- Cs3Cu2Br2Cl3 (space group R32, #155): r2SCAN+rVV10 volume 31.9 Å^3/atom
- Li4SiO4 (space group P-42_1c, #114): r²SCAN volume 9.2 Å^3/atom
- intermetallic ScRhPd6 (space group Fm-3m, #225): GGA-PBE volume 15.5 Å^3/atom
- intermetallic Sc5Sn3 (space group P6_3/mcm, #193): GGA-PBE volume 23.6 Å^3/atom; vs measured: volume 22.85 Å³/atom (diffraction)
- KCuBrCl2 (space group I4/mcm, #140): r2SCAN+rVV10 volume 24.0 Å^3/atom
- potassium strontium tantalum oxide (KSrTaO4) (space group P1, #1): HSE06 volume 17.9 Å^3/atom
- lanthanum copper sulfide (LaCuS2) (space group Pnma, #62): GGA-PBE volume 23.6 Å^3/atom; vs measured: LaCuS2 (P21/c): volume 20.86 Å³/atom (diffraction)
- intermetallic Gd2Ni2Pb (space group P4/mbm, #127): r²SCAN volume 20.7 Å^3/atom
- BaCuSF (space group P4/nmm): GGA-PBE volume 19.3 Å^3/atom
- thallium aluminum telluride (TlAlTe2) (space group I-4m2, #119): GGA-PBE volume 33.1 Å^3/atom
- cobalt titanium fluoride (CoTiF8) (space group Cm, #8): r2SCAN+U volume 12.9 Å^3/atom
- intermetallic Mn3NiBi3 (space group R3m, #160): r²SCAN volume 22.0 Å^3/atom